First-principles data

At the HSE06 level, SrAgIrGe2 [I-4m2] shows an E_form of -0.4 eV atom⁻¹.
According to GGA-PBEsol, Cd2SnSiAsSb3 [P1, triclinic] has an atomic volume of 30 Å³/atom.
According to r²SCAN, Ba3Sr4O7 [Immm, orthorhombic] (-3.6% uniaxial strain along [001]) has an E(ε) − E(0) of 9.346 meV/atom and a uniaxial stress (tension positive) of -4.412 GPa.
At the optB88-vdW level, Ta2Au2In [I4/mmm, tetragonal] shows a calculated energy band gap of 0.0 eV.
According to r2SCAN+D3(BJ)-ATM, Rb2Li2ThO4 [C2/m, monoclinic] (+0.75% biaxial strain in the (010) plane) has a softest optical mode frequency at q = 0 (negative if unstable) of 45.19 1/cm, a ⟨ε_∞⟩ of 3.213 and a long-wavelength index of refraction (isotropic average) of 1.792.
According to r²SCAN, PbSi7C8 [R3m, rhombohedral] has a conduction-band effective mass of 0.50 m_0.
At the PBEsol+SOC level, Ti3Rh [Fm-3m, cubic] (remark: not the ground state) shows a net magnetic moment μ of 0.4 μB/atom.
According to HSE06, TiRu5Si4 [P4/mmm, tetragonal] has an average DOS within approximately ±0.2 eV of the Fermi level of 0.087 states/eV per atom.
At the GGA-PBEsol level, Ga2At3 [I4_1/amd, tetragonal] (-0.75% biaxial strain in the (110) plane) shows an atomic volume of 35 Å³/atom.
According to HSE06, Ni2Se [Cmcm, orthorhombic] has an average DOS within approximately ±0.2 eV of the Fermi level of 0.523 states/eV per atom.
At the r²SCAN level, ScAlN2 [I4_1/amd, tetragonal] (at 8 GPa) shows a softest optical mode frequency at q = 0 (negative if unstable) of 165.2 1/cm.
According to MS2, SrZr2Pt2 [I4/mmm, tetragonal] has an average DOS within approximately ±0.2 eV of the Fermi level of 0.533 states/eV per atom.
According to SevenNet-l3i5 (machine-learned potential), ScCu5S [P4/mmm, tetragonal] has a softest optical mode frequency at q = 0 (negative if unstable) of 71.71 1/cm.
According to PET-MAD-S 1.6 (machine-learned potential), Ba2PbS3 [P-3m1, trigonal] has a bulk modulus of 45 GPa.
According to HSE06+D3, Hg2Te2Se3S [Cm] has an average bond length from Se to its 3 closest atoms of 2.693 angstrom and an average bond length from S to its 3 closest atoms of 2.598 angstrom.
At the HSE06 level, TiAl3-type Pd3In (+1.5% uniaxial strain along [110]) shows an atomic volume of 16 Å³/atom.
At the PET-OMat-S (machine-learned potential) level, Sr2Al2O5 [C2/m, monoclinic] shows a bulk modulus of 108 GPa.
According to PET-MAD-S 1.6 (machine-learned potential), KSbSe2 [C2/c, monoclinic] (remark: without LO-TO splitting) has a highest phonon wavenumber at q = 0 (without LO–TO splitting) of 218 1/cm.
At the HSE06 level, Ga3AlBP5 [R3m, rhombohedral] shows an E_form of -0.4 eV atom⁻¹.
According to r²SCAN, NaLa2InTe4 [P2/m] has a m_h* (harmonic average over directions) of 0.271 m_0.
According to GGA-PBEsol, W2GaC [R3m] has an atomic volume of 13 Å³/atom.
At the BEEF-vdW level, AgInSn [R-3m, rhombohedral] (remark: doubtful: it includes the strain energy of another functional's geometry) shows an E_form of 0.1 eV atom⁻¹.
At the GGA-PBEsol level, RuPt [I41/amd] shows a bulk resistivity at room temperature of 10 uOhm cm.
According to r²SCAN, Cd5S4Te [R3m] has a D_calc of 4.998 g cm⁻³, a mean NN distance of 2.570 angstrom, a lattice constant a of 4.250 angstrom, a length of lattice vector c of 52.11 angstrom and an avg. NN distance at the Cd site (4 neighbors) of 2.608 angstrom.
According to GGA-PBEsol, FePb2 [I4/mcm] has an atomic volume of 21 Å³/atom.
At the HSE06 level, WIr7 [Fm-3m, cubic] shows a Hill-averaged Poisson ratio of 0.223, an aggregate compressional wave velocity V_P of 5.802 km/s, an isotropic aggregate V_S of 3.465 km/s and a θ_D from elastic constants of 472.2 K.
According to MS0, rhombohedral KNbO3 [R3m, rhombohedral] (+0.8% biaxial strain in the (11-20) plane) has an E(ε) − E(0) of 0.906 meV/atom and an average of the two in-plane principal stresses (tension taken as positive) of 1.700 GPa.
At the TM level, Ti2GaN [R-3m] (+1.5% shear strain between [1-100] and [0001]) shows an average DOS within approximately ±0.2 eV of the Fermi level of 0.404 states/eV per atom, a mean Fermi velocity ⟨v_F⟩ of 3.527 10⁵ m/s, an E(ε) − E(0) of 1.107 meV/atom and a shear stress σ_s of 1.758 GPa.
According to PBEsol+DMFT, TaCo2Ga [Fm-3m] (-2.4% biaxial strain in the (001) plane) has a largest long-lived d-shell local moment in the paramagnetic state of 0.458 Bohr magnetons, a max. d-shell μ_inst of 1.450 Bohr magnetons and a quasiparticle mass enhancement 1/Z of 1.812.
At the AM05 level, rock salt CdS [Fm-3m, cubic] (+2% biaxial strain in the (001) plane, other dimensions held) (remark: doubtful: the gap is so narrow that the bands may be crossed or inverted) shows a calculated minimum direct band gap of 1.595 eV. Measurements on unstrained CdS (P63mc) find a band gap of 2.5 eV.
According to optB88-vdW, GaInS2 [R-3m] has a softest optical mode frequency at q = 0 (negative if unstable) of 22.03 1/cm.
According to r²SCAN, AlRhF6 [R-3] has a ⟨ε_∞⟩ of 2.688, a long-wavelength index of refraction (isotropic average) of 1.639 and an extraordinary minus ordinary refractive index of 0.035.